{"compound": "cubic BaSnO3", "space_group": "Pm-3m", "system": "temperature: 300, grain: 20, mass of: O, mass: 4.0", "method": "Boltzmann equation in r2SCAN, with O's mass set to 4", "off-diagonal share of the phonon thermal conductivity at 300 K from r2SCAN Boltzmann transport with one atomic species assigned a different mass [%]": 2.81, "relative weight of four-phonon processes in the scattering of heat-conducting phonons at 300 K after changing the mass of one atomic species (r2SCAN Boltzmann transport) [%]": 8.5, "phonon mean free path at 50% cumulative lattice thermal conductivity at 300 K (BTE, r2SCAN, one element's mass changed) [nm]": 23.9, "κph,a (300 K, r2SCAN BTE, modified mass for one atomic species) [W/(m·K)]": 14.60, "phonon thermal conductivity along the b axis at T = 300 K from r²SCAN Boltzmann transport calculations with the mass of one atomic species modified [W/(m·K)]": 14.60, "r²SCAN Boltzmann transport lattice thermal conductivity κ_lat along c at 300 K with an artificial mass for one element [W/(m·K)]": 14.60}
{"compound": "titania (TiO2)", "space_group": "Pmmn", "method": "r2SCAN", "modulus of rigidity (G) [GPa]": 51, "elastic modulus [GPa]": 123, "experiment": "TiO2 (P42/mnm): Young's modulus = 285.1 GPa (Hill average of measured elastic constants); TiO2 (rutile, P42/mnm): shear modulus = 111.5 GPa (polycrystal, 298 K)"}
{"compound": "(105)-oriented Au2Be surface", "space_group": "I4/mmm", "method": "LDA", "γ_surf [J m-2]": 1.34}
{"compound": "chalcopyrite Ga2SbAs", "method": "r2SCAN+rVV10", "bulk modulus B0 [GPa]": 64}
{"compound": "NbP", "space_group": "I41md", "method": "r2SCAN", "daylight transmittance at a film thickness of 10 nm [%]": 22, "plasmonic quality factor −ε1/ε2 at 633 nm": 0.00, "reflectance at 633 nm [%]": 51, "reflectance difference between polarizations at 633 nm [points]": 1, "mean interband contribution to Im ε between 800 and 2500 nm": 27.3, "average C_abs/V of a small sphere in water (λ = 700–1350 nm) [μm² per μm³]": 3.9}
{"compound": "Sc3ZrN4", "space_group": "Pm-3m", "system": "spin-orbit: if heavy", "method": "phonons alone in r2SCAN, at 300 K", "r2SCAN electron-phonon resistivity at 300 K, SOC-corrected where applicable [μΩ·cm]": 11.75, "electron λ_mfp (300 K, r2SCAN, any SOC correction applied) [nm]": 16.4}
{"compound": "KAcTe2", "space_group": "R-3m", "system": "start: r²SCAN", "method": "G0W0@r2SCAN", "lowest direct QP gap from one-shot GW starting from r2SCAN [eV]": 3.70, "G₀W₀/r²SCAN gap difference Eg(direct) − Eg(fundamental) [eV]": 0.48}
{"compound": "ZnBe7O8", "space_group": "P-4m2", "method": "r2SCAN", "heat of formation [eV/atom]": -2.76}
{"compound": "(100)-oriented Tl2GaGe2Si2BO12 surface", "space_group": "C2/c", "method": "r2SCAN", "γ_surf [J m-2]": 0.69}
{"compound": "CaAlON", "space_group": "P3m1", "method": "DD-r2SCANH", "computed band gap [eV]": 5.98}
{"compound": "MgAl2SiAs4", "space_group": "I-42m", "method": "HSE06", "computed band gap [eV]": 2.00}
{"compound": "K2Co2(SO4)3", "space_group": "P21", "method": "r2SCAN+U", "remark": "the magnetic order is undecided", "maximum on-site magnetic moment [Bohr magnetons]": 2.66, "net magnetization [T]": 0.00, "magnetic energy difference ΔE = E_other − EFM (lowest-energy other order) [meV per magnetic atom]": -2}
{"compound": "W2CuGa2Al3", "space_group": "P-4m2", "system": "gap: HSE06, wavelength: 365, period: 100, width: 30, height: 150", "method": "Meep, on r2SCAN", "wire grid polarizer contrast ratio at 365 nm [dB]": 53.8, "WGP transmittance at 365 nm [%]": 56}
{"compound": "Ba3MgAu3", "space_group": "C2/m", "method": "Meep, on r2SCAN", "wire grid polarizer contrast ratio at 193 nm [dB]": 5.5, "WGP transmittance at 193 nm [%]": 19}
{"compound": "Li2MgNbO2F3", "space_group": "Imm2", "method": "r2SCAN", "ρ [g/cm^3]": 4.13, "energy above the convex hull of competing phases [meV per atom]": 32, "cohesive energy per atom [eV/atom]": 5.29}
{"compound": "W2MnB2", "space_group": "P4/mbm", "method": "r2SCAN", "volume [Å³ per atom]": 10.6, "experiment": "volume = 10.58 Å³/atom (diffraction)"}
{"compound": "cadmium silicon phosphide (CdSiP2)", "space_group": "Pna21", "method": "r2SCAN", "volume [Å³ per atom]": 21.3}
{"compound": "PbSn3O8", "space_group": "C222", "method": "r2SCAN+rVV10", "volume [Å³ per atom]": 14.1}
{"compound": "Mg5Ga6O14", "space_group": "C2/m", "method": "a fit to the RPA's screening (on r2SCAN's bands)", "screening wavenumber [Å⁻¹]": 1.44}
{"compound": "(10-12)-oriented PtHfTiO6 surface", "space_group": "P312", "method": "r2SCAN+U", "γ_surf [J m-2]": 1.56}
{"compound": "TiW7", "space_group": "P4/mmm", "method": "Eliashberg theory (on r2SCAN's linear response, with PBEsol's spin-orbit correction)", "Sommerfeld coefficient γ (r2SCAN, SOC-corrected where applicable) [mJ/(mol K²)]": 7.45, "anisotropic Migdal–Eliashberg critical temperature Tc (r²SCAN, SOC-corrected where applicable) [K]": 0.0, "electron-phonon coupling parameter λel-ph": 0.17, "r2SCAN superconducting transition temperature from isotropic Eliashberg theory including any spin-orbit correction [K]": 0.0, "λ × mean-squared phonon energy from r2SCAN (SOC correction included, if any) [meV²]": 86, "Allen–Dynes logarithmic average frequency [meV]": 19.9}
{"compound": "KSnSb", "space_group": "P63mc", "system": "temperature: 600, bands: hse06, carriers: electrons, doping: 19", "method": "strained cells' stresses (r2SCAN)", "longitudinal modulus CL as entered in AMSET [GPa]": 40}
{"compound": "(041)-oriented LiMnIr6 surface", "space_group": "Pmmm", "method": "r2SCAN", "γ_surf [J m-2]": 2.00}
{"compound": "Be2Ge3O8", "space_group": "C2/m", "method": "r2SCAN", "heat of formation [eV/atom]": -2.15}
{"compound": "Li2AsP", "space_group": "P21/c", "method": "r2SCAN", "modulus of rigidity (G) [GPa]": 24, "elastic modulus [GPa]": 60}
{"compound": "Fe8Co3Cu", "space_group": "P4/mmm", "method": "r2SCAN", "modulus of rigidity (G) [GPa]": 90, "elastic modulus [GPa]": 233}
{"compound": "LiMg2Bi2", "space_group": "P-3m1", "method": "r2SCAN+rVV10", "degree of current spin polarization (negative when minority-spin dominated) [%]": 0.00, "RMS Fermi velocity vF,rms [10⁵ m/s]": 4.82, "ωp,min over all directions [eV]": 3.15, "ρλ figure of merit [10⁻¹⁶ Ω m²]": 17.2, "best-axis resistivity scaling figure of merit ρ0 × λ [10⁻¹⁶ Ω m²]": 11.0, "resistivity–mean free path product along the least favorable axis [10⁻¹⁶ Ω m²]": 24.0}
{"compound": "Sn9W4Se4S19", "space_group": "P3", "system": "start: HSE06", "method": "GW (G0W0@HSE06)", "computed band gap [eV]": 1.04}
{"compound": "Ba3Dy2Zn2As2O5", "space_group": "P42/mnm", "method": "r2SCAN+rVV10", "volume [Å³ per atom]": 19.1}
{"compound": "AgCdAlTe3", "space_group": "C2221", "method": "r2SCAN with the gap of HSE06, with independent particles", "k (film, λ = 248 nm)": 2.03, "film refractive index at 248 nm": 2.83}
{"compound": "(100)-oriented Fe2CoNi surface", "space_group": "P2/m", "method": "r2SCAN", "γ_surf [J m-2]": 2.37}
{"compound": "KZnP", "space_group": "P63/mmc", "method": "r2SCAN+rVV10", "ρ [g/cm^3]": 3.16, "energy above the convex hull of competing phases [meV per atom]": -103, "cohesive energy per atom [eV/atom]": 2.63}